Relaxed structures from a DFT study of La on Ca's site in CaF2 (Fm-3m)

They can include metastable forms and reference structures, such as a clean host or a free molecule. Learned potentials proposed many of the starting structures, and made any amorphous part.

A periodic cell (Ca38F78La, charge +1), relaxed in r2SCAN:
117
Lattice="-8.1575 5.4383 8.1575 -8.1575 -8.1575 5.4383 8.1575 5.4383 8.1575" pbc="T T T"
La 0.001 0 -0.001
F -1.379 -1.376 1.379
Ca -2.768 0.002 2.766
F -4.068 -4.069 4.076
F -4.088 -1.361 4.089
F -1.362 -1.359 4.069
F -4.089 1.361 4.088
F -1.362 1.366 4.067
F 1.363 1.365 4.066
Ca -5.392 -5.391 5.436
Ca -2.712 -2.714 5.447
Ca -5.447 -0.01 5.442
Ca 0.001 0.003 5.436
Ca -2.716 2.722 5.439
Ca 2.717 2.721 5.439
F -6.783 -6.778 6.817
F -6.795 -4.088 6.796
F -4.071 -4.069 6.8
F -6.807 -1.36 6.798
F -4.079 -1.359 6.795
F -1.352 -1.359 6.797
F -4.072 1.349 6.795
F -6.796 1.368 6.797
F -1.359 1.36 6.786
F 1.359 1.361 6.79
F -6.779 4.059 6.783
F -4.089 4.074 6.796
F -1.363 4.084 6.795
F 1.367 4.085 6.794
F 4.091 4.075 6.797
Ca -2.711 -0.006 8.147
Ca 0 2.73 8.14
Ca -8.156 -5.387 8.204
Ca -5.446 -2.71 8.151
Ca -8.157 0.003 8.161
Ca -5.392 2.67 8.159
Ca -2.722 5.437 8.156
Ca 2.722 5.439 8.159
F -9.515 -4.064 9.525
F -6.796 -4.063 9.526
F -4.089 -4.08 9.506
F -9.514 -1.35 9.521
F -6.797 -1.35 9.517
F -4.087 -1.357 9.507
F -1.361 -1.36 9.524
F -4.067 1.349 9.517
F -9.519 1.371 9.523
F -6.795 1.372 9.524
F -1.36 1.368 9.502
F 1.36 1.368 9.5
F -6.782 4.061 9.538
F -4.091 4.076 9.522
F -1.366 4.076 9.51
F 1.363 4.076 9.511
F 4.09 4.076 9.519
Ca -2.765 -2.721 10.827
Ca -0.001 0.047 10.826
Ca -8.157 -2.702 10.888
Ca -10.873 -0.002 10.88
Ca -5.441 -0.001 10.879
Ca -8.156 2.671 10.928
Ca -2.716 2.719 10.875
Ca 2.716 2.721 10.873
Ca -5.392 5.44 10.926
Ca -0.001 5.421 10.866
F -12.247 -1.358 12.234
F -9.52 -1.358 12.242
F -6.792 -1.357 12.243
F -4.067 -1.358 12.232
F -1.376 -1.342 12.216
F -1.362 1.347 12.229
F 1.361 1.348 12.23
F -4.09 1.37 12.236
F -6.796 4.078 12.23
F -4.07 4.076 12.247
F -1.36 4.069 12.236
F 1.357 4.069 12.233
F -4.069 6.799 12.248
F -1.361 6.782 12.228
F 1.358 6.782 12.228
F -9.518 1.35 12.253
F -6.797 1.35 12.252
Ca -8.157 -0.011 13.614
Ca -2.766 0.049 13.594
Ca -5.446 2.724 13.607
Ca 0 2.716 13.592
Ca -2.712 5.428 13.602
Ca -0.001 8.105 13.55
F -1.374 9.497 14.936
F -12.248 -1.357 14.957
F -9.524 -1.366 14.96
F -6.794 -1.365 14.958
F -4.068 -1.355 14.958
F -1.377 -1.34 14.971
F -9.516 1.357 14.964
F -6.798 1.358 14.968
F -4.086 1.369 14.959
F -1.362 1.351 14.957
F -6.805 4.078 14.957
F -4.079 4.078 14.959
F -1.351 4.079 14.956
F -4.086 6.788 14.953
F -1.362 6.807 14.957
Ca -10.874 -0.002 16.314
Ca -5.441 -0.003 16.315
Ca -8.159 2.716 16.318
Ca -2.71 2.728 16.311
Ca -5.446 5.433 16.306
Ca -2.765 8.109 16.318
F -9.52 1.354 17.687
F -6.795 1.353 17.686
F -4.068 1.358 17.666
F -6.795 4.078 17.684
F -4.069 4.08 17.665
F -4.089 6.787 17.678
Ca -5.39 2.716 18.988
F -6.779 4.096 20.374

A periodic cell (Ca38F78La, charge -1, atomic moments summing to 0.8 μB), relaxed in r2SCAN:
117
Lattice="-8.1575 5.4383 8.1575 -8.1575 -8.1575 5.4383 8.1575 5.4383 8.1575" pbc="T T T"
Ca -2.702 0.026 2.624
F -4.086 -4.087 4.072
F -4.09 -1.358 4.087
F -1.4 -1.381 4.095
F -4.078 1.377 4.069
F -1.363 1.389 4.098
F 1.374 1.382 4.083
Ca -5.428 -5.425 5.428
Ca -2.722 -2.714 5.412
Ca -5.42 -0.008 5.408
Ca -0.016 0 5.392
Ca -2.715 2.723 5.42
Ca 2.713 2.722 5.424
F -6.743 4.048 6.746
F 4.008 4.061 6.716
F -6.745 -6.749 6.824
F -6.79 -4.057 6.789
F -4.083 -4.068 6.779
F -4.075 -1.356 6.788
F -1.36 -1.351 6.781
F -6.799 -1.346 6.788
F -6.772 1.343 6.755
F -4.062 1.352 6.777
F -1.357 1.366 6.792
F 1.352 1.362 6.783
F -4.064 4.084 6.781
F -1.359 4.085 6.786
F 1.348 4.087 6.792
Ca -5.44 -2.696 8.14
Ca -8.171 0.048 8.148
Ca -2.71 0 8.139
Ca -5.411 2.692 8.131
Ca 0.007 2.731 8.134
Ca -8.137 -5.382 8.195
Ca 2.798 5.427 8.167
La 8.002 5.338 8.252
F 5.659 5.19 8.405
F -4.082 -4.067 9.473
F -9.517 -4.05 9.522
F -6.783 -4.041 9.525
F -9.514 -1.353 9.509
F -1.358 -1.351 9.481
F -6.804 -1.346 9.502
F -4.088 -1.343 9.491
F -9.56 1.333 9.526
F -6.779 1.35 9.5
F -4.062 1.361 9.502
F -1.359 1.372 9.5
F 1.352 1.364 9.497
F -6.604 4.049 9.539
F -4.018 4.086 9.505
F -1.347 4.082 9.497
F 1.338 4.078 9.505
F 3.97 3.985 9.603
Ca 0.004 0.022 10.842
Ca -8.16 2.76 10.829
Ca 0.007 5.44 10.841
Ca -8.151 -2.698 10.879
Ca -2.752 -2.703 10.863
Ca -10.882 0.011 10.859
Ca -5.451 0.016 10.861
Ca -2.709 2.731 10.868
Ca 2.696 2.695 10.89
Ca -5.412 5.454 10.895
F -1.379 -1.26 12.137
F -12.235 -1.362 12.226
F -9.519 -1.355 12.22
F -6.795 -1.357 12.229
F -4.114 -1.317 12.192
F -9.52 1.357 12.216
F -6.789 1.366 12.228
F -4.085 1.387 12.218
F -1.358 1.391 12.223
F 1.341 1.352 12.243
F -6.777 4.088 12.247
F -4.064 4.093 12.233
F -1.358 4.098 12.22
F 1.349 4.08 12.223
F -4.061 6.82 12.222
F -1.354 6.797 12.194
F 1.374 6.784 12.198
Ca 0.022 8.12 13.535
Ca -10.867 -2.714 13.579
Ca -8.155 0.008 13.567
Ca -2.752 0.01 13.579
Ca -5.44 2.734 13.585
Ca -0.008 2.744 13.593
Ca -2.715 5.46 13.588
F -1.376 9.447 14.666
F -12.224 -1.354 14.934
F -9.516 -1.354 14.93
F -6.81 -1.354 14.931
F -9.517 1.366 14.902
F -6.802 1.369 14.938
F -4.083 1.397 14.945
F -1.358 1.465 14.949
F -6.8 4.09 14.942
F -4.08 4.097 14.944
F -1.359 4.122 14.944
F -4.082 6.804 14.934
F -1.363 6.793 14.919
F -4.149 -1.28 14.973
F -1.373 -1.076 15.025
Ca -10.868 0.016 16.282
Ca -5.448 0.02 16.304
Ca -8.164 2.731 16.284
Ca -2.712 2.745 16.301
Ca -5.432 5.456 16.296
Ca -2.703 8.248 16.286
F -9.515 1.371 17.562
F -6.795 1.374 17.65
F -4.074 1.372 17.662
F -6.796 4.086 17.655
F -4.081 4.079 17.659
F -4.094 6.779 17.662
Ca -5.426 2.728 19.007
F -6.773 4.092 20.366

A periodic cell (Ca38F78La, charge -2, atomic moments summing to 0.5 μB), relaxed in r2SCAN:
117
Lattice="-8.1575 5.4383 8.1575 -8.1575 -8.1575 5.4383 8.1575 5.4383 8.1575" pbc="T T T"
Ca -2.656 -0.044 2.577
F -4.096 -4.099 4.071
F -4.097 -1.37 4.078
F -4.09 1.38 4.074
F -1.363 1.393 4.102
F 1.386 1.389 4.086
F -1.385 -1.37 4.193
Ca -5.437 -5.432 5.419
Ca -2.72 -2.717 5.402
Ca -5.412 -0.005 5.391
Ca -0.012 -0.002 5.381
Ca -2.72 2.708 5.407
Ca 2.722 2.719 5.423
F -6.76 1.334 6.736
F -6.736 4.058 6.726
F 3.993 4.058 6.695
F -6.74 -6.741 6.809
F -6.792 -4.055 6.784
F -4.085 -4.071 6.775
F -4.074 -1.357 6.782
F -1.36 -1.352 6.818
F -6.793 -1.35 6.773
F -4.061 1.349 6.781
F -1.358 1.366 6.792
F 1.349 1.365 6.782
F -4.062 4.077 6.771
F -1.362 4.079 6.776
F 1.343 4.084 6.782
Ca -5.439 -2.699 8.136
Ca -2.71 0.001 8.142
Ca -8.169 0.053 8.134
Ca -5.433 2.698 8.124
Ca 0.007 2.733 8.128
Ca -8.139 -5.413 8.182
F 5.568 5.315 8.269
La 7.973 5.322 8.261
F -9.515 -4.071 9.51
F -4.08 -4.062 9.465
F -6.784 -4.049 9.512
F -9.515 -1.402 9.499
F -6.806 -1.351 9.488
F -4.093 -1.34 9.482
F -1.359 -1.349 9.484
F -9.548 1.228 9.501
F -6.771 1.347 9.49
F -4.062 1.367 9.498
F -1.355 1.377 9.497
F 1.353 1.369 9.489
F -6.571 4.065 9.515
F -4.005 4.085 9.498
F -1.347 4.085 9.49
F 1.319 4.084 9.493
F 3.919 4.021 9.562
Ca -10.879 0.009 10.849
Ca -5.467 0.033 10.849
Ca 0.013 0.025 10.841
Ca -8.226 2.806 10.777
Ca 0.008 5.446 10.831
Ca -8.149 -2.708 10.866
Ca -2.759 -2.695 10.891
Ca -2.71 2.734 10.861
Ca 2.71 2.706 10.873
Ca -5.433 5.452 10.882
F -1.382 -1.225 12.105
F -12.22 -1.371 12.221
F -9.514 -1.366 12.213
F -6.805 -1.362 12.212
F -4.143 -1.287 12.161
F -9.526 1.343 12.216
F -6.782 1.357 12.233
F -4.079 1.397 12.209
F -1.358 1.408 12.216
F 1.344 1.376 12.235
F -6.763 4.085 12.245
F -4.06 4.099 12.224
F -1.357 4.107 12.211
F 1.347 4.088 12.212
F -4.06 6.822 12.208
F -1.353 6.803 12.182
F 1.364 6.789 12.189
Ca -10.87 -2.72 13.572
Ca -5.341 -2.717 13.586
Ca -8.148 0.013 13.551
Ca -2.757 -0.018 13.567
Ca -5.446 2.731 13.57
Ca -0.01 2.743 13.585
Ca -2.718 5.469 13.584
Ca 0.019 8.125 13.552
F -1.387 9.451 14.65
F -12.22 -1.353 14.927
F -9.52 -1.352 14.919
F -6.815 -1.349 14.92
F -9.515 1.363 14.898
F -6.803 1.372 14.939
F -4.084 1.396 14.931
F -1.357 1.463 14.939
F -6.795 4.091 14.935
F -4.077 4.089 14.934
F -1.36 4.118 14.932
F -4.091 6.79 14.919
F -1.364 6.783 14.896
F -4.163 -1.265 14.972
F -1.385 -1.07 15.014
Ca -10.869 0.02 16.28
Ca -5.443 0.016 16.3
Ca -8.163 2.732 16.287
Ca -2.711 2.733 16.288
Ca -5.424 5.462 16.284
Ca -2.657 8.287 16.347
F -9.515 1.372 17.555
F -6.794 1.373 17.645
F -6.793 4.093 17.635
F -4.081 4.076 17.648
F -4.073 1.376 17.654
F -4.104 6.778 17.662
Ca -5.43 2.731 19.004
F -6.735 4.128 20.326

A periodic cell (Ca38F78La, atomic moments summing to 0.5 μB), relaxed in r2SCAN:
117
Lattice="-8.1575 5.4383 8.1575 -8.1575 -8.1575 5.4383 8.1575 5.4383 8.1575" pbc="T T T"
F -1.365 -1.396 1.401
Ca -2.736 0 2.748
F -4.077 -4.072 4.082
F -4.083 -1.357 4.089
F -1.368 -1.367 4.091
F -4.083 1.358 4.082
F -1.362 1.362 4.085
F 1.359 1.362 4.107
Ca -5.412 -5.46 5.442
Ca -5.445 0 5.448
Ca 0.006 -0.001 5.445
Ca -2.716 2.714 5.442
Ca 2.72 2.712 5.444
Ca -2.728 -2.722 5.455
F -6.801 -4.059 6.803
F -4.08 -4.072 6.806
F -6.802 -1.361 6.803
F -4.083 -1.359 6.801
F -1.362 -1.36 6.803
F -6.804 1.337 6.799
F -4.08 1.353 6.799
F -1.358 1.36 6.795
F 1.36 1.361 6.808
F -4.038 4.048 6.773
F -1.351 4.082 6.803
F 1.372 4.083 6.802
F 4.09 4.077 6.804
F -6.814 -6.674 6.931
Ca -2.728 0.004 8.149
Ca 0.001 2.735 8.145
Ca -8.171 -5.376 8.223
Ca -5.444 -2.718 8.156
Ca -8.152 -0.004 8.161
Ca -5.409 2.739 8.163
La -8.026 5.434 8.161
Ca -2.755 5.438 8.162
Ca 2.729 5.439 8.162
F -9.527 -4.054 9.54
F -6.794 -4.063 9.542
F -4.083 -4.078 9.521
F -9.515 -1.354 9.524
F -6.797 -1.366 9.524
F -4.083 -1.362 9.516
F -1.369 -1.353 9.512
F -6.802 1.334 9.526
F -9.519 1.357 9.522
F -4.076 1.351 9.521
F -1.373 1.379 9.496
F 1.363 1.379 9.504
F -1.351 4.078 9.516
F 1.37 4.08 9.517
F 4.091 4.08 9.523
F -4.04 4.049 9.553
F -6.813 3.944 9.65
Ca -0.014 0.062 10.817
Ca -8.157 -2.704 10.898
Ca -2.737 -2.717 10.857
Ca -10.874 -0.001 10.877
Ca -5.439 -0.001 10.875
Ca -8.172 2.655 10.948
Ca -2.717 2.719 10.885
Ca 2.718 2.72 10.887
Ca -5.411 5.438 10.859
Ca -0.001 5.422 10.864
F 1.344 -1.23 12.114
F -9.508 -1.36 12.244
F -6.787 -1.361 12.247
F -4.067 -1.36 12.238
F -12.196 -1.33 12.212
F -1.363 -1.327 12.206
F -4.083 1.359 12.243
F -1.363 1.361 12.237
F 1.356 1.385 12.238
F -4.079 4.075 12.246
F -1.359 4.072 12.241
F 1.36 4.085 12.237
F -4.077 6.798 12.248
F -1.375 6.771 12.219
F 1.361 6.781 12.222
F -9.532 1.338 12.267
F -6.795 1.339 12.256
F -6.802 4.075 12.263
Ca -0.016 8.091 13.535
Ca -8.158 -0.017 13.617
Ca -2.735 0.023 13.601
Ca -5.443 2.724 13.602
Ca 0.006 2.722 13.601
Ca -2.728 5.425 13.597
F 1.343 9.383 14.828
F -1.364 9.479 14.924
F -9.51 -1.363 14.961
F -6.787 -1.364 14.959
F -4.068 -1.356 14.962
F -12.197 -1.33 14.988
F -1.363 -1.326 14.991
F -9.515 1.359 14.965
F -6.798 1.357 14.955
F -4.079 1.365 14.958
F -1.367 1.368 14.967
F -6.801 4.078 14.959
F -4.082 4.078 14.962
F -1.36 4.078 14.959
F -4.08 6.791 14.961
F -1.369 6.789 14.955
Ca -10.875 0.004 16.319
Ca -5.439 0.008 16.32
Ca -8.152 2.72 16.317
Ca -2.726 2.731 16.324
Ca -5.443 5.432 16.319
Ca -2.738 8.133 16.319
F -9.522 1.358 17.677
F -6.801 1.357 17.654
F -4.077 1.359 17.674
F -6.803 4.081 17.659
F -4.078 4.082 17.672
F -4.084 6.798 17.679
Ca -5.411 2.718 19.062

A periodic cell (Ca19F40La, charge -1, atomic moments summing to 0.9 μB), relaxed in r2SCAN with forces of up to 0.33 eV/Å left:
60
Lattice="-2.7192 5.4383 8.1575 8.1575 5.4383 2.7192 -8.1575 5.4383 -2.7192" pbc="T T T"
F -6.656 6.86 -1.334
Ca -2.722 2.72 0.008
Ca 0.029 5.441 0.03
Ca -2.704 8.06 0.002
Ca -5.416 5.429 0.075
La 0.013 10.663 0.183
F -1.332 4.043 1.374
F 1.365 4.042 1.378
F 4.069 4.045 1.383
F -4.047 4.052 1.384
F -1.37 6.705 1.409
F 1.419 6.709 1.396
F -6.743 6.809 1.418
F -4.054 6.767 1.408
F 4.103 6.757 1.374
F -4.159 9.491 1.388
F -1.671 9.397 1.471
F 1.711 9.396 1.458
Ca 0.026 8.201 2.647
Ca 0.002 2.642 2.744
Ca 2.729 5.398 2.744
Ca -2.683 5.387 2.751
Ca -5.412 8.146 2.751
Ca -2.709 10.875 2.802
F -9.357 9.483 3.998
F -1.348 4.05 4.089
F 1.345 4.043 4.081
F -4.053 6.763 4.106
F -1.333 6.774 4.092
F 1.383 6.784 4.08
F 4.075 6.769 4.101
F 6.691 6.848 4.103
F -6.749 9.488 4.084
F -4.051 9.476 4.12
F 1.428 9.451 4.149
F -4.072 12.219 4.123
F -1.383 12.25 4.148
F -1.381 9.449 4.153
Ca 0.056 5.429 5.404
Ca -5.417 10.826 5.448
Ca 0.02 10.822 5.377
Ca -2.687 8.111 5.479
Ca 2.757 8.118 5.46
Ca -2.702 13.564 5.537
F -4.095 6.763 6.808
F -1.299 6.761 6.814
F 1.392 6.769 6.806
F -6.686 9.487 6.798
F -4.019 9.469 6.823
F -1.322 9.472 6.828
F 1.386 9.488 6.805
F 4.1 9.486 6.813
F -4.088 12.144 6.79
F -1.299 12.134 6.777
F -6.772 12.186 6.804
F 1.39 12.19 6.786
Ca 2.697 10.856 8.141
Ca 0.022 13.498 8.136
Ca 0.05 8.16 8.16
F 3.951 9.474 9.442

A periodic cell (Ca19F40La, charge +1), relaxed in HSE06:
60
Lattice="-2.7192 5.4383 8.1575 8.1575 5.4383 2.7192 -8.1575 5.4383 -2.7192" pbc="T T T"
F -4.103 4.082 -1.35
F -6.785 6.817 -1.343
F -4.101 6.796 -1.349
La 0.002 0.002 0
Ca -2.759 2.775 0.005
Ca 0.001 5.439 0.001
Ca -2.757 8.104 0.006
Ca -5.412 5.439 0.057
F -4.078 4.088 1.379
F -1.358 4.079 1.372
F 1.372 4.079 1.359
F -6.803 6.805 1.351
F -4.078 6.79 1.379
F -1.358 6.801 1.371
F 1.372 6.801 1.36
F -4.07 9.51 1.354
F -1.376 9.502 1.37
F 1.37 9.5 1.378
Ca -2.708 5.439 2.741
Ca 2.742 5.439 2.71
Ca -5.438 8.158 2.72
Ca -2.775 10.876 2.746
Ca 0.007 2.774 2.759
Ca 0.007 8.104 2.759
F -1.349 4.082 4.105
F 1.379 4.089 4.079
F -4.072 6.806 4.087
F -1.349 6.795 4.105
F 1.379 6.79 4.08
F 4.09 6.806 4.073
F 6.783 6.819 4.09
F -9.499 9.5 4.071
F -6.805 9.51 4.085
F -4.097 9.527 4.078
F -1.368 9.521 4.055
F 1.354 9.51 4.072
F -4.097 12.229 4.079
F -1.369 12.234 4.054
Ca 0.057 5.439 5.415
Ca -2.723 8.212 5.4
Ca 2.721 8.158 5.439
Ca -5.458 10.876 5.449
Ca -0.009 10.878 5.418
Ca -2.723 13.543 5.4
F -4.089 6.816 6.782
F -1.343 6.817 6.787
F 1.351 6.806 6.805
F -4.088 9.516 6.8
F -1.359 9.517 6.787
F 1.361 9.526 6.78
F 4.086 9.51 6.807
F -4.089 12.238 6.799
F -1.359 12.238 6.788
F 1.361 12.229 6.779
Ca 2.695 10.878 8.101
Ca 0.039 8.211 8.154
Ca 0.041 13.542 8.152
F 1.387 9.52 9.508
F 4.07 9.5 9.5
F 1.385 12.234 9.508

A periodic cell (Ca19F40La, net moment 1 μB), relaxed in HSE06 with forces of up to 0.29 eV/Å left:
60
Lattice="-2.7192 5.4383 8.1575 8.1575 5.4383 2.7192 -8.1575 5.4383 -2.7192" pbc="T T T"
F -4.048 4.056 -1.322
F -4.049 6.83 -1.321
F -6.818 6.933 -1.222
Ca -2.723 2.746 0.008
Ca -5.421 5.442 -0.017
Ca -2.722 8.142 0.008
F -4.075 4.089 1.367
F -1.355 4.088 1.362
F 1.369 4.103 1.365
F -6.799 6.806 1.394
F -4.075 6.797 1.367
F -1.356 6.797 1.362
F 1.37 6.781 1.365
F -4.063 9.517 1.353
F -1.349 9.489 1.392
F 1.341 9.395 1.496
Ca -2.72 5.444 2.726
Ca 2.732 5.443 2.713
Ca -5.435 8.153 2.713
Ca -2.74 10.88 2.723
Ca -0.005 2.794 2.788
Ca -0.004 8.094 2.782
F -9.541 9.386 3.96
F -1.37 4.099 4.077
F 1.37 4.102 4.095
F -4.081 6.809 4.077
F -1.369 6.789 4.078
F 1.37 6.786 4.095
F 4.095 6.808 4.072
F 6.81 6.836 4.111
F -6.762 9.484 4.06
F -4.087 9.54 4.063
F -1.36 9.53 4.07
F 1.358 9.519 4.114
F -4.086 12.223 4.063
F -1.363 12.233 4.07
Ca -2.74 8.232 5.388
Ca 2.723 8.173 5.432
La -10.713 10.873 5.444
Ca -5.498 10.882 5.443
Ca -2.74 13.534 5.39
Ca 0.027 5.442 5.502
Ca 0.006 10.883 5.451
F -1.384 6.939 6.682
F -4.068 6.834 6.772
F 1.396 6.841 6.778
F -4.079 9.53 6.791
F -1.358 9.541 6.802
F 1.362 9.528 6.812
F 4.077 9.517 6.796
F -4.08 12.232 6.791
F -1.358 12.221 6.801
F 1.362 12.237 6.813
Ca 2.704 10.881 8.139
Ca 0.028 8.143 8.164
Ca -2.705 10.883 8.156
Ca 0.024 13.621 8.164
F 1.378 9.526 9.52
F 4.087 9.492 9.49
F 1.379 12.238 9.519

A periodic cell (Ca19F40La, charge -1, net moment 2 μB), relaxed in HSE06 with forces of up to 0.15 eV/Å left:
60
Lattice="-2.7192 5.4383 8.1575 8.1575 5.4383 2.7192 -8.1575 5.4383 -2.7192" pbc="T T T"
F -6.709 6.802 -1.304
Ca -2.69 2.704 0.013
Ca -5.366 5.436 0.043
Ca 0.033 5.46 0.043
Ca -2.661 8.21 0.001
La -0.107 10.738 0.127
F -4.032 4.07 1.342
F 1.393 4.059 1.396
F -1.312 4.155 1.387
F 1.429 6.741 1.399
F -6.75 6.792 1.405
F -4.043 6.764 1.379
F -1.357 6.801 1.42
F 1.586 9.458 1.423
F -4.161 9.392 1.491
Ca -2.665 10.868 2.649
Ca -2.682 5.434 2.728
Ca 0.061 8.149 2.716
Ca 0.063 2.74 2.774
Ca 2.841 5.398 2.764
Ca -5.414 8.11 2.779
F 5.728 5.119 3.024
F -1.327 4.059 4.102
F 1.374 4.074 4.12
F -4.05 6.768 4.095
F -1.319 6.765 4.114
F 1.399 6.766 4.108
F 4.055 6.841 4.124
F -9.426 9.458 4.065
F -6.755 9.485 4.107
F -4.042 9.496 4.13
F -1.351 9.457 4.12
F 1.417 9.494 4.117
F -4.039 12.208 4.088
F -1.318 12.208 4.107
F 6.831 7.045 4.175
Ca 0.049 5.427 5.449
Ca -2.675 8.153 5.446
Ca 0.025 10.832 5.413
Ca -2.664 13.522 5.418
Ca 2.752 8.145 5.455
Ca -5.379 10.852 5.465
F -4.053 6.848 6.736
F 4.112 9.499 6.714
F -1.292 6.781 6.811
F 1.405 6.77 6.82
F -6.695 9.503 6.801
F -4.008 9.505 6.837
F -1.316 9.494 6.829
F 1.385 9.488 6.801
F -6.745 12.214 6.809
F -4.04 12.185 6.806
F -1.304 12.185 6.8
F 1.384 12.185 6.817
Ca 0.032 8.137 8.172
Ca 2.732 10.844 8.183
Ca 0.04 13.542 8.17
F 4.103 9.406 9.259
F 1.328 9.463 9.474
F 1.382 12.236 9.51

A periodic cell (Ca19F40La, charge -1), relaxed in HSE06:
60
Lattice="-2.7192 5.4383 8.1575 8.1575 5.4383 2.7192 -8.1575 5.4383 -2.7192" pbc="T T T"
F -6.744 6.784 -1.314
F -4.036 6.772 -1.337
Ca -2.701 2.685 0.021
Ca -5.347 5.431 0.042
Ca 0.032 5.442 0.047
Ca -2.655 8.238 0.063
La -0.124 10.757 0.102
F -4.031 4.071 1.354
F -1.319 4.096 1.394
F 1.401 4.059 1.409
F -1.343 6.718 1.406
F -6.746 6.785 1.396
F -4.037 6.771 1.391
F 1.423 6.762 1.388
F 1.567 9.494 1.386
F -4.173 9.411 1.466
Ca -2.664 10.805 2.62
Ca -2.685 5.418 2.736
Ca 0.019 8.143 2.715
Ca 0.068 2.76 2.791
Ca 2.846 5.414 2.757
Ca -5.41 8.11 2.781
F 5.65 5.24 2.9
F -1.329 4.055 4.12
F 1.379 4.072 4.13
F -4.055 6.757 4.103
F -1.329 6.76 4.109
F 1.406 6.761 4.11
F 4.065 6.85 4.137
F -9.46 9.472 4.081
F -6.766 9.487 4.111
F -4.047 9.488 4.125
F 1.418 9.499 4.097
F -4.036 12.191 4.087
F -1.304 12.194 4.081
F 6.885 6.99 4.166
F -1.329 9.473 4.178
Ca 0.061 5.432 5.445
Ca -2.667 8.168 5.437
Ca 0.03 10.831 5.43
Ca -2.667 13.496 5.39
Ca 2.747 8.139 5.458
Ca -5.378 10.864 5.472
F -4.037 6.868 6.724
F 4.106 9.487 6.741
F -1.274 6.8 6.792
F 1.41 6.77 6.828
F -6.696 9.498 6.808
F -4.014 9.509 6.84
F 1.389 9.49 6.799
F -4.037 12.206 6.817
F -1.307 12.203 6.797
F 1.387 12.186 6.816
F -1.317 9.503 6.86
Ca 0.041 8.133 8.174
Ca 2.727 10.839 8.201
Ca 0.05 13.551 8.169
F 4.161 9.418 9.299
F 1.334 9.452 9.466
F 1.37 12.25 9.494

A periodic cell (Ca19F40La, charge -2, net moment 1 μB), relaxed in HSE06 with forces of up to 0.11 eV/Å left:
60
Lattice="-2.7192 5.4383 8.1575 8.1575 5.4383 2.7192 -8.1575 5.4383 -2.7192" pbc="T T T"
F -6.707 6.815 -1.305
Ca -2.691 2.674 0.011
Ca -5.363 5.44 0.038
Ca 0.036 5.454 0.055
Ca -2.605 8.254 0.083
La -0.137 10.719 0.138
F -4.025 4.075 1.334
F -1.317 4.095 1.385
F 1.387 4.059 1.426
F -1.347 6.661 1.406
F 1.437 6.741 1.4
F -6.736 6.795 1.415
F -4.047 6.773 1.39
F 1.646 9.486 1.403
F -4.221 9.435 1.46
Ca -2.612 10.79 2.609
Ca -2.685 5.42 2.726
Ca -0.012 8.196 2.665
Ca 0.053 2.72 2.777
Ca 2.841 5.417 2.759
Ca -5.401 8.119 2.781
F 5.63 5.243 2.884
F -9.416 9.467 4.036
F -1.341 4.054 4.097
F 1.346 4.061 4.13
F -4.06 6.752 4.097
F -1.335 6.753 4.109
F 1.402 6.753 4.119
F 4.048 6.861 4.127
F -6.752 9.493 4.108
F -4.044 9.48 4.135
F 1.441 9.495 4.122
F -4.042 12.205 4.097
F -1.311 12.217 4.12
F 6.824 7.03 4.175
F -1.327 9.47 4.263
Ca 0.047 5.436 5.437
Ca 0.04 10.831 5.42
Ca -2.671 13.51 5.426
Ca -2.664 8.148 5.457
Ca 2.752 8.134 5.452
Ca -5.367 10.858 5.471
F -4.057 6.877 6.709
F 4.104 9.491 6.707
F -1.249 6.81 6.785
F 1.417 6.77 6.825
F -6.663 9.496 6.799
F -3.995 9.509 6.84
F 1.393 9.49 6.805
F -6.748 12.198 6.809
F -4.034 12.176 6.8
F -1.293 12.179 6.795
F 1.389 12.195 6.817
F -1.306 9.502 6.894
Ca 0.038 8.128 8.185
Ca 2.721 10.849 8.214
Ca 0.018 13.554 8.162
F 4.096 9.408 9.237
F 1.308 9.459 9.462
F 1.355 12.26 9.484

A periodic cell (Ca19F40La, charge -3, net moment 2 μB), relaxed in HSE06 with forces of up to 0.20 eV/Å left:
60
Lattice="-2.7192 5.4383 8.1575 8.1575 5.4383 2.7192 -8.1575 5.4383 -2.7192" pbc="T T T"
F -6.516 6.854 -1.319
Ca -5.451 5.431 0.019
Ca -2.713 8.158 0.004
Ca -2.625 2.618 0.196
F -4.157 4.16 1.332
F -1.334 4.267 1.322
F -4.055 6.801 1.316
F 1.39 4.109 1.363
F -6.727 6.793 1.42
F -1.353 6.783 1.371
F 1.342 6.792 1.415
F -1.406 9.293 1.425
F 1.426 9.433 1.407
F -4.112 9.473 1.354
Ca -0.184 2.625 2.624
Ca -2.615 11.062 2.628
Ca -2.719 5.37 2.71
Ca 2.711 5.396 2.721
Ca -5.408 8.169 2.703
Ca -0.015 8.16 2.771
La 8.02 5.586 2.861
F -4.08 6.798 3.969
F -9.411 9.404 4.006
F 1.374 4.077 4.103
F -1.316 4.194 4.134
F -1.4 6.817 4.069
F 1.276 6.789 4.111
F 3.825 6.754 4.058
F -6.76 9.513 4.094
F -4.083 9.502 4.077
F -1.356 9.509 4.128
F 1.39 9.461 4.144
F -4.162 12.186 4.204
F -1.292 12.219 4.338
Ca -2.703 13.603 5.344
Ca 0.034 5.427 5.438
F 5.515 8.033 5.372
Ca -2.722 8.207 5.418
Ca 0.053 10.86 5.423
Ca 2.838 8.153 5.476
Ca -5.423 10.841 5.479
F -4.13 6.871 6.525
F -1.282 6.832 6.709
F 1.369 6.796 6.81
F -6.798 9.517 6.79
F -1.31 9.541 6.778
F 1.377 9.514 6.814
F -4.06 9.567 6.77
F -6.687 12.228 6.784
F -4.007 12.244 6.829
F 1.384 12.239 6.811
F 4.019 9.598 6.861
F -1.304 12.197 6.907
Ca -0.009 8.179 8.136
Ca -2.693 10.864 8.161
Ca 2.68 10.889 8.204
Ca 0.019 13.578 8.177
F 4.059 9.443 9.451
F 1.331 9.478 9.491
F 1.293 12.226 9.494
